Computed values

Formula	Symmetry	Case	Method	Remark	Result	expt.
ordered Ge$_{1.5}$Sn$_{1.5}$N$_4$	P$\bar{6}$	-	DFT (PBE)	-	bulk modulus 101 GPa	-
high quartz (SiO$_2$)	-	biaxially strained by +2.4% in the (0001) plane	r2SCAN meta-GGA	-	mean electron effective mass 0.52 electron masses	SiO2 (amorphous): electron mass 0.5 m_e (film, tunnelling effective mass, thermally grown thin oxide, Fowler-Nordheim tunnelling)
Ge3N4	P31c	+2% uniaxial strain along [0001]	HSE06@PBE	-	computed band gap 3.4 eV	-
wurtzite ZnS	-	biaxially strained by +1% in the (0001) plane	DFT (PBE)	-	energy relative to the unstrained cell 1.440 meV/atom; mean in-plane stress, positive in tension 1.542 GPa	-
ReSSe	R3m	-	PBE+D3(BJ)	-	formation energy -0.3 eV per atom	-
SnCl$_4$	P2/c	-	PBE+D3(BJ)	-	density 3.179 g/cm³; lattice constant a 6.349 Å; lattice constant b 7.263 Å; lattice constant c 6.219 Å; β of the conventional cell 108.4 °; mean distance from the Sn site to its 6 nearest neighbours 2.495 Å	-
Cu$_3$TaSe$_4$	P$\bar{4}$3m	-	r2SCAN+rVV10	-	Poisson's ratio (Hill average) 0.241; longitudinal speed of sound in a polycrystal 3.429 km/s; transverse speed of sound in a polycrystal 2.003 km/s; elastic Debye temperature 235.7 K	-
cubic SrTiO$_3$	Pm$\bar{3}$m	P = 4 GPa	revPBE	-	mean electron effective mass 0.60 electron masses	SrTiO3 (Pm-3m): electron mass 1.5 mₑ (a cyclotron mass, at a low temperature, by quantum oscillations, on electron-doped single crystals)
ordered TaReSe$_{0.5}$Te$_{3.5}$	P3m1	P = 1.5 GPa	rVV10	-	density of states within about 0.4 eV of the Fermi level 0.750 states/eV per atom	-
Cu2AsCl	P4mm	-	DFT-LDA	-	density of states within about 0.2 eV of the Fermi level 0.329 states/eV per atom; mean Fermi velocity 4.835 10⁵ m/s	-
Ta$_3$VO$_{10}$	Pm	-	r2SCAN meta-GGA	-	hole mass (harmonic mean over directions) 2.949 m_e	-
Sr$_2$TiOsS$_6$	I4/m	-	MACE-MPA-0 (machine-learned potential)	without LO-TO splitting	highest zone-center phonon frequency 393 cm⁻¹	-
Sn$_3$Ge$_3$SeS$_2$Te$_3$	Cm	-	rVV10	-	formation energy -0.3 eV per atom	-
wurtzite ZnSe	P63mc	-	HSE06@PBE	-	computed smallest direct gap 2.451 eV	band gap 2.8 eV (wurtzite, 0 K, direct)
TiSeTe	-	sheet, uniaxially strained by +2% along a shortest lattice vector	DFT-LDA	-	density of states within about 0.2 eV of the Fermi level 0.446 states/eV per atom; energy relative to the unstrained cell 2.273 meV/atom; uniaxial stress, positive in tension 1.003 N/m	-
ScMnCo	Amm2	biaxially strained by +2% in the (100) plane	DFT (PBE)	doubtful	volume 14 Å³ per atom	-